Calculated properties

With DFT (r2SCAN), we obtain for LiNi2P2 (space group I4/mmm) (+4.5% biaxial strain in the (001) plane, other dimensions held) a calculated band gap of 0.00 eV.

Calculations on Sr4CdHgAs4 (space group Cm) (biaxially strained by -1% in the (001) plane) with DD-RSH-CAM+SOC yield a calculated band gap of 0.90 eV.

Calculations on In4AlSb3P2 (space group Cm) (+1% biaxial strain in the (001) plane, other dimensions held) with hybrid DFT (HSE06) yield a calculated band gap of 0.64 eV.

With WC, we obtain for wurtzite GaP (space group P63mc) (-2.25% biaxial strain in the (11-20) plane) a calculated band gap of 0.90 eV. In experiments on GaP (wurtzite, P63mc), the band gap is 2.13 eV (nanostructure, 4 K).

Calculations on CoPt3Si8 (space group Pm-3m) with DFT-PBEsol yield a calculated band gap of 0.00 eV.

With OFR2, we obtain for K2TiRuO6 (space group Fm-3m) a calculated band gap of 0.00 eV.

Calculations on CsK2Cu3As2 (space group R-3m) (under 2 GPa) with EV93 yield a calculated band gap of 1.04 eV.

With r2SCAN+rVV10, we obtain for Sr2OsRuFe2Si4 (space group C222) (remark: not the ground state) a calculated band gap of 0.00 eV.

With r2SCAN+SOC, we obtain for Ti2W (space group C2/m) a calculated band gap of 0.00 eV.

With vdW-DF-C09, we obtain for La5YAu4Zn2 (space group I4mm) a calculated band gap of 0.00 eV.

With GLLB-SC, we obtain for BeCdGe2P4 (space group I-4) (in the BeCdSi2P4 lattice) a calculated band gap of 1.68 eV.

Calculations on In2GaBP3Sb (space group Amm2) with r2SCAN0 yield a calculated band gap of 1.78 eV.

Calculations on Ti2Pt2SnSi (space group P-4m2) with DD-RSH-CAM yield a calculated band gap of 1.16 eV.

Calculations on MgSiO3 (space group R32) (under 8 GPa) with GW (G₀W₀@r2SCAN) yield a calculated band gap of 8.80 eV. Experimentally, MgSiO3 (enstatite, Pbca) at ambient pressure has a band gap of 8.8 eV (300 K, normal-incidence specular reflectance).

Calculations on SnSe2O6 (space group P2_1/c) with HSE12s+SOC yield a calculated band gap of 5.19 eV.

Calculations on In3AlAs4 (space group I-42m) with DFT-PBEsol yield a calculated band gap of 0.16 eV.

With PBE0, we obtain for CsScSeTe (space group R3m) a calculated band gap of 2.33 eV.

Calculations on Sr2Ca2Mg2AsP3 (space group Cm) with hybrid DFT (HSE06) yield a calculated band gap of 1.75 eV.

Calculations on InGa3P2As2 (space group R3m) (sheared by +3.38% between the [0001] and [1-100] axes) with hybrid DFT (HSE06) yield a calculated band gap of 0.98 eV.

With hybrid DFT (HSE06), we obtain for orthorhombic LaYO3 (biaxially strained by +1.2% in the (001) plane) a calculated band gap of 6.31 eV.

Calculations on ScY3Ag2 (space group P4/mmm) (in the LaY3Ag2 lattice) with HSEsol yield a calculated band gap of 0.00 eV.

With MS-PBEl, we obtain for C15 CaAl2 (space group Fd-3m) a calculated band gap of 0.00 eV.

With DFT (r2SCAN), we obtain for SnSi2 (space group Imm2) a calculated band gap of 0.46 eV.

Calculations on CuGa2AsS2 (space group I-4m2) with DFT-PBEsol (remark: doubtful: the gap is so narrow that the bands may be crossed or inverted) yield a calculated band gap of 0.04 eV.